Simulation summary

triclinic Ga₁₀Ge₂O₁₉ (P1) | r2SCAN | electronic permittivity by r2SCAN: 3.28
cubic TiSb (Fm3̄m) | r2SCAN | magnetic moment: 0.00 μB per atom
Heusler Ru2TiSn (Fm-3m) | r2SCAN | density: 10.01 g/cm³ | energy above competing phases: -135 meV/atom | cohesive energy: 5.76 eV/atom
orthorhombic CaMg₃O₄ (Cmmm) | r2SCAN (remark: no self-trapped carrier was found) | electron self-trapping energy: 0.00 eV
monoclinic Bi₃InS₆ (P2₁/m) | r2SCAN+rVV10 | volume: 25.4 Å³ per atom
Y3Sb2Te (I4/mmm) | r2SCAN | formation energy: -1.48 eV per atom
orthorhombic Ca₃Ag₃Zn₈ (0 0 1) (Immm) | r2SCAN+rVV10 | work function: 3.42 eV
cubic VSi (Fm3̄m), spin-unpolarized | r2SCAN | formation energy: 0.03 eV per atom
trigonal Na₂Sn₄O₉ (101̄4) (P3̄c1) | HSE06, as a correction to r2SCAN (remark: about 1.9 eV less on a face of like energy) | electron affinity by HSE06: 4.84 eV | ionisation energy by HSE06 at the most stable face: 8.31 eV
TlSc31O32(O2)16 (Cm) | HSE06 | calculated band gap with spin-orbit coupling: 4.48 eV
ZnCoSi2O6 (C2/c) | r2SCAN+U | magnetic moment: 0.00 μB per atom
monoclinic PdSeO₃ (C2/m) | an optimally tuned hybrid with spin-orbit coupling | calculated band gap: 2.64 eV; vs experimental value: PdSeO3 (P21/m): optical gap = 2.71 eV (nanostructure, 2 layers, UV-vis absorption)
tetragonal Ag₃CuGa₂₀S₃₂ (I4̄2m) | r2SCAN | electronic permittivity by r2SCAN: 5.70
tetragonal Tb₃Zn₂ (0 0 1) (I4/mmm) | r2SCAN | adsorption energy of H by r2SCAN: -0.80 eV | adsorption energy of Cl by r2SCAN: -3.23 eV | adsorption energy of H less that of Cl by r2SCAN: 2.44 eV
tetragonal Sr₂TiPt₇As₃ (I4̄m2) | r2SCAN | bulk modulus: 136 GPa
ScGaO3 (C2/m) | HSEsol | calculated least direct gap: 5.37 eV | density: 4.69 g/cm³ | energy above competing phases: 2 meV/atom